* V$_{2}$MoSi$_{2}$ (space group #127): hybrid DFT (HSE06) volume 13.2 Å³ per atom
* MgTiF$_{6}$ (space group #163), uniaxially strained by -1.5% along [0001]: PET-MAD-S 1.6 (machine-learned potential) volume 12.0 Å³ per atom
* Ta2Co (space group I4/mcm): DFT (PBEsol) volume 15.0 Å³ per atom [experiment: volume 15.49 Å³/atom (diffraction)]
* GaB2As3 (space group P63mc): DFT (PBEsol) volume 16.3 Å³ per atom
* Mg2Sc6N (space group Fm-3m): DFT (PBEsol) volume 20.6 Å³ per atom
* Ag$_{2}$C$_{3}$S$_{3}$ (space group #2): PET-OMAD-S (machine-learned potential) volume 17.3 Å³ per atom
* MnFe$_{3}$PtNi (space group #25), P = 5 GPa: PET-OMat-S (machine-learned potential) volume 11.3 Å³ per atom
* CHN5O3 (space group Cc), -0.8% uniaxial strain along [001]: r2SCAN+rVV10 volume 10.6 Å³ per atom [experiment: unstrained CHN5O3 (Cc): volume 11.22 Å³/atom (173 K, diffraction)]
* Fe8Ag (space group I4/mmm): DFT (PBEsol) volume 11.8 Å³ per atom
* Cd$_{3}$Zn$_{3}$SeTe$_{5}$ (space group #10), P = 4.5 GPa: DFT (PBEsol) volume 22.5 Å³ per atom
* Cr$_{2}$SnC (space group #160): r2SCAN+rVV10 volume 13.4 Å³ per atom
* Al$_{2}$Ga$_{2}$NAs$_{3}$ (space group #156): SevenNet-0 (machine-learned potential) volume 20.4 Å³ per atom